According to DFT (r2SCAN), MgZn<sub>5</sub>O<sub>6</sub> (space group Cm, no. 8) has a directionally averaged hole effective mass (harmonic mean) of 0.707 mₑ.

According to revPBE, CuAu-ordered Ga<sub>0.5</sub>Al<sub>0.5</sub>As (remark: doubtful: it includes the strain energy of another functional's geometry) has an energy relative to the ordered R3m structure of 0.805 meV per atom.

According to DFT (PBE), ordered Ba<sub>0.5</sub>Ca<sub>0.5</sub>ZrO<sub>3</sub> (space group Imm2, no. 44) (under uniaxial strain of -2.25% in the [100] direction, other dimensions fixed) has a calculated VBM–CBM gap of 3.76 eV.

According to PET-OMAD-S (machine-learned potential), B2 nickel monoaluminide (space group Pm-3m, no. 221) (-2% uniaxial strain parallel to [111]) has an E<sub>strained</sub> − E<sub>unstrained</sub> of 4.345 meV per atom and an applied uniaxial stress (σ > 0 for tension) of -6.097 GPa.

According to DFT (PBEsol), HgIn (space group R-3m, no. 166) (+2.4% biaxial strain parallel to (0001), zero out-of-plane strain) (remark: doubtful) has an E<sub>strained</sub> − E<sub>unstrained</sub> of 7.337 meV per atom.

At the HSE06@PBE level, ordered W<sub>0.5</sub>Mo<sub>0.5</sub>O<sub>3</sub> (space group P4mm, no. 99) shows a calculated VBM–CBM gap of 1.83 eV.

At the DFT (PBEsol) level, wadsleyite (magnesium orthosilicate) (space group Imma, no. 74) (under uniaxial strain of +1% in the [001] direction, other dimensions fixed) (remark: doubtful) shows a directionally averaged hole effective mass (harmonic mean) of 2.268 mₑ.

At the DFT (PBE) level, ordered Ti<sub>0.5</sub>Zr<sub>0.5</sub>C (space group P4/mmm, no. 123) (same cell size and shape as TiTaC<sub>2</sub>) shows a N(E) within ~0.2 eV of E<sub>F</sub> of 0.153 states/eV per atom and a Fermi-surface average of v<sub>F</sub> of 4.925 10⁵ m/s.

At the DFT (PBE) level, Hf<sub>2</sub>Zr<sub>6</sub>Co<sub>3</sub>Ni (space group C222, no. 21) shows a max. atomic spin moment m<sub>s</sub> of 0.000 Bohr magnetons.

At the DFT (PBEsol) level, ordered Sn<sub>0.25</sub>Si<sub>0.75</sub>C (space group P-43m, no. 215) (under uniaxial strain of -3.6% in the [111] direction, other dimensions fixed) shows a static relative permittivity of 11.6.

At the DFT (PBEsol) level, Na<sub>2</sub>InScO<sub>4</sub> (space group P-3m1, no. 164) shows a V/N of 14.7 Å³ per atom.

At the DFT (r2SCAN) level, HfTa2Nb2C5 (space group R3m) shows a N(E) within ~0.2 eV of E<sub>F</sub> of 0.274 states/eV per atom.

According to HSE06@PBE, an ultrathin sheet of arsenic trisulfide (same cell size and shape as As<sub>2</sub>Se<sub>3</sub>) has a calculated smallest direct gap of 1.376 eV.

According to MACE-MPA-0 (machine-learned potential), CoNiGe<sub>2</sub> (space group Pmc2<sub>1</sub>, no. 26) (+1.12% [100]/[010] shear strain) has an E<sub>strained</sub> − E<sub>unstrained</sub> of 0.475 meV per atom and a shear stress of 1.007 GPa.

At the PET-MAD-S 1.6 (machine-learned potential) level, NbMoN<sub>2</sub> (space group P-3m1, no. 164) (+4.5% [1-100]/[0001] shear strain) shows an E<sub>strained</sub> − E<sub>unstrained</sub> of 17.39 meV per atom and a shear stress of 12.02 GPa.

At the DFT (PBEsol) level, Na<sub>4</sub>TiP<sub>2</sub>O<sub>9</sub> (space group Cmme, no. 67) (+2% uniaxial strain parallel to [001]) shows a longest P bond length in the first coordination shell of 1.577 angstrom and a mean transverse strain ε<sub>trans</sub> of -0.440 %.

According to DFT (r2SCAN), boron subphosphide (space group R-3m, no. 166) (under an applied pressure of 1.5 GPa) has a wavenumber of the lowest-lying optical phonon at the Brillouin zone centre (negative if imaginary) of 343.7 1/cm.

According to SevenNet-0 (machine-learned potential), MgYAuPb (space group F-43m, no. 216) (+2% (001) biaxial strain) has a wavenumber of the lowest-lying optical phonon at the Brillouin zone centre (negative if imaginary) of 45.52 1/cm.

At the DFT (PBEsol) level, FeCo<sub>3</sub> (space group Pmmm, no. 47) (-2% uniaxial strain parallel to [010]) shows a longest Fe bond length in the first coordination shell of 2.490 angstrom and a mean transverse strain ε<sub>trans</sub> of 0.831 %.

At the DFT-LDA level, Ba<sub>2</sub>AgAuBi<sub>2</sub> (space group P-6m2, no. 187) shows a ΔE<sub>f</sub> of -0.76 eV/atom.

According to revTPSS, ZrAl (space group Pm-3m, no. 221) has a N(E) within ~0.2 eV of E<sub>F</sub> of 1.102 states/eV per atom and a Fermi-surface average of v<sub>F</sub> of 3.505 10⁵ m/s.

At the DFT-LDA level, monoclinic InSe (space group C2/m) shows a V/N of 25.0 Å³ per atom.

According to DFT (r2SCAN), NaCl-type mercury sulfide (R3m symmetry prior to optimization) (remark: doubtful: it includes the strain energy of another functional's geometry) has a total energy with respect to the Cmcm structure of -87.15 meV per atom.

According to DFT (r2SCAN), Ti2MoPtSi4 (space group Pm) (at 16 GPa) has a calculated VBM–CBM gap of 0.00 eV.

At the SevenNet-0 (machine-learned potential) level, ordered Sn<sub>0.5</sub>Si<sub>0.5</sub>O<sub>2</sub> (space group Cmmm, no. 65) (-1% (001) biaxial strain) shows an E<sub>strained</sub> − E<sub>unstrained</sub> of 2.516 meV per atom and a direction-averaged in-plane stress σ<sub>ip</sub> (positive for tension) of -3.963 GPa.

At the MACE-MPA-0 (machine-learned potential) level, V13Co3 (space group P4/mmm) shows an arithmetic mean of the Voigt and Reuss shear moduli of 63.01 GPa, an E<sub>Hill</sub> of 171.4 GPa, an elastic stiffness coefficient c<sub>11</sub> of 293.8 GPa, an elastic stiffness coefficient c<sub>12</sub> of 158.9 GPa, an elastic stiffness coefficient c<sub>13</sub> of 162.3 GPa and an elastic stiffness coefficient c<sub>33</sub> of 282.0 GPa.

According to GLLB-SC, Pb<sub>6</sub>SeTe<sub>5</sub> (space group C2/m, no. 12) (+1.2% (100) biaxial strain) has an electron effective mass of 0.17 mₑ.

At the DFT-LDA level, AuGaTe<sub>2</sub> (space group P3m1, no. 156) (+2% (0001) biaxial strain) shows a N(E) within ~0.2 eV of E<sub>F</sub> of 0.337 states/eV per atom, an E<sub>strained</sub> − E<sub>unstrained</sub> of 6.722 meV per atom and a direction-averaged in-plane stress σ<sub>ip</sub> (positive for tension) of 1.912 GPa.

According to GFN1-xTB (tight binding), niobium (under an applied pressure of 2 GPa) has a V/N of 18.7 Å³ per atom. As measured, Nb (Im-3m) at ambient pressure has a volume of 18.07 Å³/atom (diffraction).

According to SevenNet-0 (machine-learned potential), ordered MgGe<sub>0.5</sub>Si<sub>0.5</sub>N<sub>2</sub> (space group Pc, no. 7) (under an applied pressure of 2.5 GPa) has a V/N of 11.3 Å³ per atom.

According to DFT (PBEsol), an ultrathin sheet of nickel bromide (+1% in-plane uniaxial strain perpendicular to the shortest lattice vector) has a net spin moment of 0.67 Bohr magnetons per atom.

At the DFT (PBEsol) level, copper indium diselenide (space group R3m, no. 160) (-2% uniaxial strain parallel to [11-20]) shows a V/N of 23.8 Å³ per atom. Measurements on unstrained CuInSe2 (I-42d) find a volume of 24.26 Å³/atom (diffraction).